KPt2ScTe6 (P-31m) by r2SCAN+rVV10 → atomic volume 33.4 A^3/atom
EuO6Ta2 (P-31m) by r2SCAN → atomic volume 14.1 A^3/atom [experiment: EuO6Ta2 (Pmmm): volume 13.02 Å³/atom (diffraction)]
Br4H4NP (P-1) by r2SCAN+D4 → ΔE_f -0.49 eV/atom
Br4Fr3Ra2Sb (R-3m) by HSE06 → computed E_gap 1.23 eV
CuKS4Y2 (Cmcm) by HSE06 → magnetic moment per atom 0.00 μ_B/atom
AlEu2O6Ta (R-3) by r2SCAN+U, with Eu²⁺ and U = 5 eV → energy position of the first unoccupied 4f state from r²SCAN+U 12.7 eV, position of the highest occupied 4f level (r2SCAN+U) 2.1 eV
Li2GeO3 (lithium metagermanate) (Cmc21), ion: Li, by: vacancy, directions: 1 by r2SCAN (on a learned potential's structures, which DFT didn't relax again where its forces were small, with any size correction from that potential's own relaxations) → Li migration energy E_m (vacancy mechanism) 0.32 eV
AsCuPtS2 (Cmc21) by PBE → ΔE_f -0.39 eV/atom
Au4In6Rb (P-6m2) by r2SCAN → ΔE_f -0.33 eV/atom
H2NiO4Sn (P21) by r2SCAN+rVV10 → atomic volume 8.7 A^3/atom
AgNaSe2Sn (Pmn21) by HSEsol → atomic volume 23.4 A^3/atom
Re3B (Cmcm) by PBE → magnetic moment per atom 0.00 μ_B/atom
MnNbBr6 (C2) by r2SCAN+U+rVV10 → ΔE_f -1.09 eV/atom
ordered K0.75Na0.25F (Pm-3m) by HSE06 → atomic volume 18.0 A^3/atom
CaYIr3Al (P-6m2) by r2SCAN → ΔE_f -0.81 eV/atom
B4ScTi (P6/mmm) by r2SCAN → magnetic moment per atom 0.00 μ_B/atom
AuHfRbTe3 (P-1) by r2SCAN+rVV10 → ρ_calc 7.46 g cm⁻³, energy relative to the most stable decomposition products -15 meV/atom, cohesion energy 4.02 eV/atom
BaIn2Sn2Sr (P63/mmc) by r2SCAN → ρ_calc 5.72 g cm⁻³, energy relative to the most stable decomposition products 5 meV/atom, cohesion energy 3.18 eV/atom, density of states at the Fermi energy 0.29 per eV per atom
LiCa2P (P63/mmc) by PBE → ρ_calc 1.87 g cm⁻³, cohesion energy 2.94 eV/atom, density of states at the Fermi energy 0.16 per eV per atom
EuKNaO5Ta (P4/nmm) by the Hubbard-I limit (on PBEsol, with multiplets scaled to measurement) → CT energy (filled bands → 4f) 3.02 eV, Ln valence from DFT+Hubbard-I 3
Ga3NbZn3 (R-3m) by r2SCAN → atomic volume 16.7 A^3/atom
P2Ru2Zr (I4/mmm) by r2SCAN → magnetic moment per atom 0.00 μ_B/atom
β-chromium(II) diphosphate by r2SCAN+U+rVV10 → atomic volume 11.6 A^3/atom [experiment: Cr2P2O7 (C2/c): volume 11.83 Å³/atom (140 K, diffraction)]
Na3BaIO6 (C2) by r2SCAN → ΔE_f -1.51 eV/atom
NaLiTe (Pnma) by r2SCAN → ε_elec from r2SCAN 4.78
Mn2GeO4 (manganese orthogermanate) (Fd-3m), double counting: following, kelvin: 600 by PBEsol+DMFT at 600 K, paramagnetic → paramagnetic DFT+DMFT gap 3.0 eV, largest screened local moment along one axis from paramagnetic DMFT 4.8 Bohr magnetons, largest DMFT instantaneous on-site magnetic moment (z component) 4.85 Bohr magnetons
Ra3Fe4CrO12 (C2) by r2SCAN+U → ΔE_f -2.21 eV/atom
Ge2LaRh3 (P6/mmm), nonmagnetic calculation by r2SCAN → ΔE_f -0.89 eV/atom
Cs3TaTe4 (I-43m) by r2SCAN+rVV10 → magnetic moment per atom 0.00 μ_B/atom
Al8Ca5Sr4 (P-6m2) by r2SCAN → ΔE_f -0.23 eV/atom
Rb2Tl5Br7 (Immm) by r2SCAN+rVV10 → ΔE_f -1.19 eV/atom
CoAsS (cobalt sulfarsenide) (P21/c) by PBE → ρ_calc 6.16 g cm⁻³, energy relative to the most stable decomposition products 4 meV/atom, cohesion energy 4.14 eV/atom, density of states at the Fermi energy 0.065 per eV per atom [experiment: CoAsS (Pca21): density 6.33 g/cm³]